The (100) surface of HfZrSe4 in I-4m2, #119 (t_film = 7.9 Å) was studied in PBE (remark: doubtful: the cell's symmetry or starting geometry may have kept it from a lower structure), where its calculated smallest direct gap equals 0.686 eV.
Within PBEsol, the (010) surface of HfZrO4 (hafnium zirconate) in Pmmn, #59 (t_film = 3.6 Å) is found to have a calculated smallest direct gap of 3.719 eV.
Within PBE+D3(BJ), a sheet of Ga2TeSe in R3m (2 layers) is found to have a calculated smallest direct gap of 0.923 eV. In experiments on GaTe0.5Se0.5 (alloy, monoclinic, C2/m), the band gap is 1.8 eV (nanostructure, photoluminescence).
Within HSE03, the (11-20) surface of Al5P3As2 in R3m (7.9 Å film) is found to have a calculated smallest direct gap of 2.018 eV.
Within r²SCAN, the (111) surface of antifluorite dipotassium monosulfide (t_film = 12.7 Å) is found to have a calculated smallest direct gap of 2.641 eV.
The (110) surface of cubic boron monophosphide (t_film = 9.6 Å) was studied in HSE06, where its calculated smallest direct gap equals 2.346 eV. In experiments on BP (F-43m), the smallest direct gap is 4.25 eV (film, photo- and electroreflectance).
The (110) surface of chalcopyrite zinc tin antimonide (t_film = 8.9 Å) was studied in HSEsol, where its calculated smallest direct gap equals 1.130 eV. When bulk ZnSnSb2 (chalcopyrite, I-42d) is measured, the band gap is 0.4 eV (298 K).
The (010) surface of SnGeN2 in Ima2, #46 (t_film = 3.9 Å) was studied in HSE06, where its calculated smallest direct gap equals 2.078 eV.
Within HSE06@PBE, the (010) surface of Li3Ga2AlO6 in C2/m (8.6 Å film) is found to have a calculated smallest direct gap of 4.358 eV.
Within LDA, a 2D form of Sb2Te3 (diantimony tritelluride) in Pnma, #62 (1L) is found to have a calculated smallest direct gap of 0.853 eV.
The (100) surface of MgZn2Te3 in Imm2 (8.7 Å film) was studied in HSE06@PBE, where its calculated smallest direct gap equals 2.869 eV.
Within PBE0@PBE, the (010) surface of Ge5Si in Imm2, #44 (6.1 Å film with H-terminated surfaces) is found to have a calculated smallest direct gap of 2.778 eV.
The (111) surface of vacancy-ordered double perovskite rubidium hexachlorotellurate(IV) in Fm-3m, #225 (t_film = 18.3 Å) was studied in PBEsol, where its calculated smallest direct gap equals 2.719 eV.
Within r2SCAN+D3(BJ), the (100) surface of orthorhombic lanthanum scandium oxide in Pnma, #62 (t_film = 11.5 Å) is found to have a calculated smallest direct gap of 4.159 eV. Measurements on bulk LaScO3 (Pnma) find a band gap of 6.0 eV (onset of optical conductivity).
The (010) surface of CdAs in Pbca, #61 (t_film = 7.8 Å) was studied in PBEsol, where its calculated smallest direct gap equals 0.733 eV.
Within HSE06@PBE, the (110) surface of theta-aluminum(III) oxide (t_film = 11.3 Å) is found to have a calculated smallest direct gap of 4.458 eV. Measurements on bulk Al2O3 (hR10, R-3c) find a band gap of 8.7 eV (ceramic, >99% purity).
Within HSE06@PBE, a 2D form of 1T-stannic selenide in P-3m1, #164 (2-layer slab) is found to have a calculated smallest direct gap of 1.531 eV. Experimentally, bulk SnSe2 (CdI2 type (C6), P-3m1) has a smallest direct gap of 1.62 eV (direct transition, optical absorption).
Within LDA, galena (lead monosulfide) (remark: doubtful: the gap is so narrow that the bands may be crossed or inverted) is found to have a calculated smallest direct gap of 0.051 eV. Experimentally, it has a smallest direct gap of 0.41 eV (rocksalt, 300 K, direct).
The (110) surface of chalcopyrite copper aluminum selenide in I-42d, #122 (t_film = 6.0 Å) was studied in PBE, where its calculated smallest direct gap equals 0.929 eV. In experiments on bulk CuAlSe2 (I-42d), the band gap is 2.6 eV.
A 2D form of InGaSe2 in P63mc, #186 (2-layer slab) was studied in HSEsol, where its calculated smallest direct gap equals 1.844 eV.
Within LDA, a sheet of Janus SnSSe in P3m1 (1 layer) is found to have a calculated smallest direct gap of 1.233 eV.
A 2D form of 2H-molybdenum(IV) telluride in P63/mmc, #194 (3-layer slab) was studied in LDA, where its calculated smallest direct gap equals 1.147 eV. Measurements on MoTe2 (P63/mmc) find a smallest direct gap of 1.06 eV (roughly, as the A exciton's energy, at an unstated temperature, by spectroscopic ellipsometry, on exfoliated multilayer flakes).
The (11-20) surface of CdHgSSe in R3m, #160 (t_film = 6.3 Å) was studied in LDA, where its calculated smallest direct gap equals 1.067 eV.
Within HSE06@PBE, the (111) surface of fluorite-type SrCl2 in Fm-3m (8.0 Å film) is found to have a calculated smallest direct gap of 6.845 eV. As measured, bulk SrCl2 (Fm-3m) has a band gap of 7.5 eV (Cl K and L2).